{"compound": "α-tin", "system": "uniaxial [111] strain of +2%", "method": "GFN1-xTB (tight binding)", "remark": "without LO-TO splitting", "ω_max(Γ) [1/cm]": 213, "lab value": "Sn (diamond cubic (alpha-Sn), Fd-3m): highest zone-centre phonon 198 cm⁻¹ (film, 300 K, Raman spectroscopy)"}
{"compound": "half-Heusler VCoSn", "method": "PET-OMat-S (machine-learned potential)", "remark": "without LO-TO splitting", "ω_max(Γ) [1/cm]": 251}
{"compound": "CaSnN2", "space_group": "R-3m, rhombohedral", "method": "PET-OMat-S (machine-learned potential)", "remark": "without LO-TO splitting", "ω_max(Γ) [1/cm]": 768}
{"compound": "ZrVN", "space_group": "P4/nmm, tetragonal", "method": "DFT (r2SCAN)", "remark": "without LO-TO splitting", "ω_max(Γ) [1/cm]": 502}
{"compound": "KHgAs", "space_group": "P63/mmc", "method": "PET-OMAD-S (machine-learned potential)", "remark": "without LO-TO splitting", "ω_max(Γ) [1/cm]": 167}
{"compound": "rock salt niobium monocarbide", "space_group": "Fm-3m, cubic", "system": "under biaxial strain of -0.8% in the (111) plane", "method": "MEAM (force field)", "remark": "without LO-TO splitting", "ω_max(Γ) [1/cm]": 536, "lab value": "unstrained NbC (Fm-3m): zone-centre TO phonon 17 THz (zone-centre optical mode, TO and LO not distinguished)"}
{"compound": "hcp cadmium", "system": "shear strain of +4.5% between the [0001] and [11-20] directions", "method": "DFT (PBEsol)", "remark": "without LO-TO splitting", "ω_max(Γ) [1/cm]": 105}
{"compound": "NaNCO", "space_group": "R3m, rhombohedral", "system": "under biaxial strain of +1.5% in the (0001) plane", "method": "DFT (PBEsol)", "remark": "without LO-TO splitting", "ω_max(Γ) [1/cm]": 2260}
{"compound": "InAu2Sb", "space_group": "P-6m2, hexagonal", "method": "DFT (r2SCAN)", "remark": "without LO-TO splitting", "ω_max(Γ) [1/cm]": 156}
{"compound": "rutile ruthenium(IV) oxide", "method": "MACE-MPA-0 (machine-learned potential)", "remark": "without LO-TO splitting", "ω_max(Γ) [1/cm]": 571, "lab value": "highest zone-centre phonon 715 cm⁻¹ (rutile, B2g, highest of Raman-active modes only, Raman scattering)"}
{"compound": "Ga3Ni2", "space_group": "P-3m1, trigonal", "method": "PET-OMAD-S (machine-learned potential)", "remark": "without LO-TO splitting", "ω_max(Γ) [1/cm]": 269}
{"compound": "rock-salt ZrC", "space_group": "Fm-3m", "method": "MACE-MPA-0 (machine-learned potential)", "remark": "without LO-TO splitting", "ω_max(Γ) [1/cm]": 359, "lab value": "zone-centre TO phonon 13 THz, or 434 cm⁻¹ (zone-centre optical mode, TO and LO not distinguished)"}
{"compound": "CaRu2P2", "space_group": "I4/mmm", "method": "DFT (PBEsol)", "remark": "without LO-TO splitting", "ω_max(Γ) [1/cm]": 392}
{"compound": "AlB2-type zirconium diboride", "method": "DFT (r2SCAN)", "remark": "without LO-TO splitting", "ω_max(Γ) [1/cm]": 776}
{"compound": "Ga2AlNAs2", "space_group": "I-4m2, tetragonal", "method": "DFT (PBEsol)", "remark": "without LO-TO splitting", "ω_max(Γ) [1/cm]": 456}
{"compound": "RbBi2", "space_group": "Fd-3m", "method": "PET-OMAD-S (machine-learned potential)", "remark": "without LO-TO splitting", "ω_max(Γ) [1/cm]": 89}
{"compound": "ordered In0.75Ga0.25As", "space_group": "P-4m2, tetragonal", "method": "PET-OMAD-S (machine-learned potential)", "remark": "without LO-TO splitting", "ω_max(Γ) [1/cm]": 237}
{"compound": "WTaCSi", "space_group": "P3m1", "method": "DFT (r2SCAN)", "remark": "without LO-TO splitting", "ω_max(Γ) [1/cm]": 640}
{"compound": "TaNb2C3", "space_group": "P-3m1", "method": "DFT (PBEsol)", "remark": "without LO-TO splitting", "ω_max(Γ) [1/cm]": 663}
{"compound": "β-brass (CuZn)", "method": "PET-OMat-S (machine-learned potential)", "remark": "without LO-TO splitting", "ω_max(Γ) [1/cm]": 195}
{"compound": "W2AlN", "space_group": "P6_3/mmc, hexagonal", "method": "DFT (PBEsol)", "remark": "without LO-TO splitting", "ω_max(Γ) [1/cm]": 611}
{"compound": "CuRhAl2", "space_group": "P4/mmm", "method": "MACE-MPA-0 (machine-learned potential)", "remark": "without LO-TO splitting", "ω_max(Γ) [1/cm]": 316}
{"compound": "CaCu5", "space_group": "P6/mmm, hexagonal", "method": "DFT (PBEsol)", "remark": "without LO-TO splitting", "ω_max(Γ) [1/cm]": 269}
{"compound": "NaCl-type barium sulfide", "method": "DFT (PBE)", "remark": "without LO-TO splitting", "ω_max(Γ) [1/cm]": 137, "lab value": "highest zone-centre phonon 150 cm⁻¹ (infrared reflection TO mode)"}
{"compound": "ZrTiW2N4", "space_group": "I-4m2, tetragonal", "method": "DFT (PBEsol)", "remark": "without LO-TO splitting", "ω_max(Γ) [1/cm]": 632}
{"compound": "W3Re", "space_group": "P4_2/mmc, tetragonal", "method": "DFT (PBEsol)", "remark": "without LO-TO splitting", "ω_max(Γ) [1/cm]": 248}
{"compound": "Heusler ScPd2Al", "method": "DFT (PBEsol)", "remark": "without LO-TO splitting", "ω_max(Γ) [1/cm]": 272}
{"compound": "WIr2Ag", "space_group": "P4/mmm, tetragonal", "method": "DFT (PBEsol)", "remark": "without LO-TO splitting", "ω_max(Γ) [1/cm]": 190}
{"compound": "tetragonal diplatinum silicide", "method": "DFT (r2SCAN)", "remark": "without LO-TO splitting", "ω_max(Γ) [1/cm]": 333}
{"compound": "antifluorite sodium selenide", "method": "DFT (PBEsol)", "remark": "without LO-TO splitting", "ω_max(Γ) [1/cm]": 179}
{"compound": "CsCdH3", "space_group": "Pm-3m, cubic", "method": "DFT (PBEsol)", "remark": "without LO-TO splitting", "ω_max(Γ) [1/cm]": 897}
{"compound": "TiAgNiAl", "space_group": "P4mm, tetragonal", "method": "DFT (PBEsol)", "remark": "without LO-TO splitting", "ω_max(Γ) [1/cm]": 296}